Formula	Space group	System	experimental value	Method	Remark	Enthalpy of formation [eV per atom]
norsethite BaMgC$_{2}$O$_{6}$	#166	initialized in the R-3m phase	formation enthalpy = -2351 kJ/mol (powder, 298.15 K, temperature dependence of the solubility product)	DFT-LDA	-	-2.47
SrPb$_{2}$TeO$_{6}$	#225	-	-	r2SCAN meta-GGA	-	-1.65
SnS	F-43m	-	SnS (Pnma): formation enthalpy = -100 kJ/mol (298 K)	GGA-PBE	-	-0.18
Ba$_{2}$TiSnO$_{6}$	#225	-	-	GGA-PBE	-	-2.67
half-Heusler ScNiSb	#216	-	-	r2SCAN meta-GGA	-	-1.00
beta-InSe	P63/mmc	-	InSe (R3m): formation enthalpy = -118 kJ/mol (at 298 K)	r2SCAN+D3(BJ)	doubtful: it includes the strain energy of another functional's geometry	-0.66
LiVOF$_{3}$	#4	-	-	PBE+U	-	-3.00
Tl$_{2}$SnGeCl$_{6}$	#123	-	-	rSCAN	doubtful: it includes the strain energy of another functional's geometry	-1.02
WMoO$_{6}$	#4	-	-	r2SCAN meta-GGA	doubtful: it includes the strain energy of another functional's geometry	-2.21
SrPbZr2O6	I-42m	-	-	SevenNet-0 (machine-learned potential)	-	-2.86
TiTe$_{2}$	-	2D slab	-	GGA-PBE	-	-0.69
AlSc$_{2}$N$_{3}$	#164	-	-	PET-MAD-S 1.6+D3(BJ) (machine-learned potential)	-	-2.01
NbGe$_{3}$	#223	-	-	PET-OMat-S (machine-learned potential)	-	0.06
ZnMgSeTe	P3m1	-	-	GGA-PBE	-	-0.74
B$_{2}$Al$_{2}$N$_{3}$P	#25	-	-	GGA-PBE	doubtful: it includes the strain energy of another functional's geometry	-0.57
BaAlGaO$_{3}$F$_{2}$	#190	-	-	revPBE	doubtful: it includes the strain energy of another functional's geometry	-2.71
ZrHfO$_{4}$	#115	-	-	GGA-PBEsol	doubtful: it includes the strain energy of another functional's geometry	-3.59
V$_{2}$SeTe$_{3}$	#156	-	-	DFT-LDA	doubtful: it includes the strain energy of another functional's geometry	-0.37
Tl$_{3}$SbS$_{3}$	#160	-	-	GGA-PBE	-	-0.34
Cu$_{2}$SSe	#166	-	-	DFT-LDA	doubtful: it includes the strain energy of another functional's geometry	-0.10
In$_{6}$PNAs$_{4}$	#25	-	-	PET-OMat-S (machine-learned potential)	-	-0.12
Mg14WGa	Amm2	-	-	PBE+D3(BJ)-ATM	doubtful: it includes the strain energy of another functional's geometry	0.13
delta1-MoN	-	-	MoN (phase not stated): formation enthalpy = -17 kcal/mol	PET-MAD-S 1.6 (machine-learned potential)	doubtful: it includes the strain energy of another functional's geometry	-0.44
CdZnO$_{2}$	#156	-	-	GGA-PBE	-	-1.18